rhombohedral ScLuYLaO6 in R3 was studied in DFT (PBEsol), where its enthalpy of formation equals -3.5 eV atom⁻¹.
Neutral tungsten on the molybdenum site (site 1 of 2) in orthorhombic ordered W0.2Mo0.8C in Amm2 (30-atom cell, from the pure elements) was studied in SevenNet-l3i5 (machine-learned potential), where its E_f equals -0.1 eV.
A 2D sheet of rhombohedral ReSTe in R3m (4 layers) was studied in PBE+D3(BJ), where its average distance from each atom to its closest neighbor equals 2.502 Å, its thickness excluding van der Waals radii equals 23.28 Å and its average layer-to-layer distance equals 6.583 Å.
Within DFT (r2SCAN), tetragonal In in I4/mmm is found to have a density of states N(E) averaged over approximately E_F ± 0.4 eV of 0.402 states/eV per atom, a ħω_p (directional average) of 11.24 eV, an ab-plane unscreened plasma frequency of 11.49 eV, a Drude plasma energy ħω_p along the c axis of 10.73 eV, a mean ρ_0 × λ over crystal directions of 6.617 10⁻¹⁶ Ω m² and a basal-plane resistivity scaling figure of merit (ρ_0λ) of 6.346 10⁻¹⁶ Ω m². Experimentally, it has a plasma energy of 10.9 eV (unrestricted Drude plus two-Lorentz fit).
Within DFT (PBE), the neutral magnesium vacancy in tetragonal ordered Mg0.5Zn0.5O in P-4m2 (64-atom cell) is found to have a calculated maximum gap around the Fermi energy of 1.790 eV and a calculated ε(lowest unoccupied) − ε(highest occupied) of 0.000 eV. As measured, Mg0.5Zn0.5O (alloy, P63mc) has a band gap of 4.5 eV (film).
A (100) slab of D022 Ni3Nb (5.4 Å film) was studied in SevenNet-l3i5 (machine-learned potential), where its surface energy γ equals 2.0 J/m².
The (10-10) surface of CoFe in R-3m (5.7 Å film) was studied in MACE-MPA-0 (machine-learned potential), where its surface energy γ equals 2.3 J/m².
Within PBE+D3, cubic BiRb2K in F-43m is found to have an atomic volume of 44 Å³ per atom.
Neutral ruthenium on the iridium site in orthorhombic IrRuO4 in Cmmm (under -1.5% of biaxial strain in the (100) plane ({110} on the underlying tetragonal axes), 24-atom cell) was studied in SCAN, where its density of states N(E) averaged over approximately E_F ± 0.4 eV equals 0.455 states/eV per atom.
Within DFT (PBEsol), orthorhombic ordered W0.5Mo0.5Si2 in Cmmm is found to have a density of states N(E) averaged over approximately E_F ± 0.4 eV of 0.121 states/eV per atom.
An antimony-on-tellurium substitution in rhombohedral PtTe in R-3m (25% Sb) was studied in PBE+D3(BJ), where its unit-cell edge length a equals 3.965 Å, its cell parameter along the c axis equals 19.55 Å, its mean distance between the dopant and its 3 nearest neighbours equals 2.599 Å and its per-atom volume change ΔV/V_0 equals -0.600 %.
shandite Sn2Ni3S2 was studied in DFT (PBEsol), where its atomic volume equals 16 Å³ per atom. In experiments on Sn2Ni3S2 (R-3m), the volume is 16.19 Å³/atom (diffraction).
An antimony-on-molybdenum substitution (site 2 of 4) in monoclinic ordered MoSe1.25S0.75 in Cm (1 in 8) was studied in r2SCAN+rVV10, where its net μ_spin per cell equals 1 μ_B and its highest spin magnetic moment among all atomic sites equals 0.275 μ_B.
The (100) surface of LaRhSi3 in I4mm (6.4 Å film) was studied in rev-vdW-DF2 (remark: doubtful: the k-mesh, or the interpolation on it, may be too coarse), where its density of states N(E) averaged over approximately E_F ± 0.2 eV equals 0.399 states/eV per atom.
The (11-20) surface of MgO2 in R-3m (6.3 Å film) was studied in HSE06@PBE, where its conduction band minimum below the vacuum level equals 1.7 eV.
A (11-20) slab of trigonal ordered Cd0.5Zn0.5O in P3m1 (8.4 Å film) was studied in HSE03, where its calculated minimum vertical band gap equals 1.927 eV.
Within r2SCAN+rVV10, rhombohedral InSc3Y3N7 in R3m is found to have a calculated maximum gap around the Fermi energy of 0.674 eV and a calculated ε(lowest unoccupied) − ε(highest occupied) of 0.674 eV.
The (100) surface of CuSn4AuBi4 in C2 (13.2 Å film) was studied in DFT (PBEsol), where its calculated E_gap equals 0.0 eV.
A (111) film of TiH2 (about 10 Å thick) was studied in WC, where its density of states N(E) averaged over approximately E_F ± 0.2 eV equals 0.750 states/eV per atom.
A 2D sheet of beta-PbO (2 layers) was studied in PBE+D3, where its directionally averaged hole effective mass (harmonic mean) equals 1.710 m0.
Within MACE-MPA-0+D3(BJ) (machine-learned potential), a 2D sheet of 2H-SnS2 (2 layers) is found to have a cleavage energy E_cl of 0.3 J/m².
The (110) surface of CePdBi in F-43m (4.9 Å film) was studied in DFT (PBE), where its surface energy γ equals 0.8 J/m².
A (11-20) slab of trigonal ordered Cd0.5Zn0.5Te in P3m1 (4.5 Å film) was studied in DFT (PBE), where its ionization potential equals 5.6 eV.
Neutral selenium on the zirconium site (next to 6 Se) in trigonal Zr3S2Se4 in P-3m1 (36-atom cell) was studied in HSE06@PBE, where its calculated maximum gap around the Fermi energy equals 1.332 eV and its calculated ε(lowest unoccupied) − ε(highest occupied) equals 1.332 eV.